DFT results

formula; space group; system; method; remark; result; expt.
monoclinic TiCaGe2O7; C2; -; DFT (r2SCAN); -; volume 12 Å³/atom; -
monoclinic PtTiTe4; P2/m; at 1.5 GPa; r2SCAN+D3(BJ); -; "lattice constant a 5.893 Å; lattice constant b 3.919 Å; lattice constant c 6.718 Å; density 8.064 g/cm³; mean distance to the nearest neighbour 2.710 Å"; -
Mo2TiCrN4; Imma; -; DFT (r2SCAN); doubtful; "density 7.417 g/cm³; mean distance to the nearest neighbour 2.104 Å; lattice constant a 5.975 Å; lattice constant b 6.119 Å; lattice constant c 8.520 Å; mean distance from the Mo site to its 6 nearest neighbours 2.185 Å"; -
RbMgP; P4/nmm; -; PET-OMAD-S (machine-learned potential); -; volume 26 Å³/atom; -
tetragonal Pt3Cr; I4/mmm; no spin; MVS; -; density of states within about 0.4 eV of the Fermi level 1.480 states/eV per atom; -
IrSbTe; Pmn21; -; hybrid DFT (HSE06); -; computed band gap 0.4 eV; -
rhombohedral MgHg3CdTe5; R3m; at 6 GPa; TASK; -; computed band gap 0.7 eV; -
cubic CdIr7; Fm-3m; on the lattice of Ir7Ga; rMS-RPBEl; doubtful; density of states within about 0.2 eV of the Fermi level 0.750 states/eV per atom; -
rhombohedral TlSbF6; R-3; on the lattice of TlUF6; PBEsol+SOC; -; hole mass (harmonic mean over directions) 2.816 m_e; -
LiYbTe2; P4/mmm; -; hybrid DFT (HSE06); 4f levels left out; computed band gap 0.4 eV; -
B2 ScSb; -; -; MS-PBEl; -; density of states within about 0.2 eV of the Fermi level 1.187 states/eV per atom; -
Zn8SeS3Te4; C2; -; Stillinger-Weber (force field); -; bulk modulus 87 GPa; -
trigonal PtLiRbF6; P312; -; DFT (PBEsol); -; bulk modulus 26 GPa; -
Ti2I5Br; Cm; -; r2SCAN+rVV10; doubtful; mean electron mass 2.08 m_e; -
rhombohedral Al4Sc2InN7; R3m; -; DFT (r2SCAN); -; mean electron mass 0.42 m_e; -
monoclinic TaLaSr2O6; C2/m; -2% biaxial strain in the (001) plane; DFT (PBEsol); -; computed smallest direct gap 3.783 eV; -
rhombohedral SiCl3; R-3; -2.4% biaxial strain in the (0001) plane, other dimensions held; r2SCAN+D3(BJ); -; "energy relative to the unstrained cell 3.641 meV/atom; mean in-plane stress, positive in tension -0.702 GPa"; -
monoclinic Zn2SeTe; Cm; -; DFT (r2SCAN); -; volume 26 Å³/atom; -
trigonal Cu2ScYO4; P-3m1; -3.6% biaxial strain in the (0001) plane; SevenNet-l3i5 (machine-learned potential); -; "energy relative to the unstrained cell 20.40 meV/atom; mean in-plane stress, positive in tension -6.650 GPa"; -
orthorhombic MoO3; Cmcm; +1% uniaxial strain along [010]; r2SCAN+rVV10; -; volume 12 Å³/atom; unstrained MoO3 (Pnma): volume = 12.68 Å³/atom (diffraction)
KBaAgHfS4; P-42c; -; DFT (PBEsol); -; "onset of strong absorption (10 per μm) 2.550 eV; reflectance at 589 nm 23.10 %; refractive index at 589 nm 2.840; extinction coefficient at 589 nm 0.168; refractive index at 193 nm 1.911; extinction coefficient at 193 nm 1.595"; -
ZrGeSi4N8; I-4; -; DFT (r2SCAN); -; volume 11 Å³/atom; -
orthorhombic TiBaO3; -; -; hybrid DFT (HSE06); -; computed smallest direct gap 3.998 eV; TiBaO3 (tetragonal, P4mm): smallest direct gap = 3.13 eV (single crystal, 298 K, from k^2 extrapolation, optical absorption edge)
rhombohedral Ir3Si4; R-3m; -; MACE-MPA-0 (machine-learned potential); -; "elastic constant C44 98.65 GPa; Poisson's ratio (Hill average) 0.370; longitudinal speed of sound in a polycrystal 5.101 km/s; transverse speed of sound in a polycrystal 2.318 km/s; elastic Debye temperature 312.5 K"; -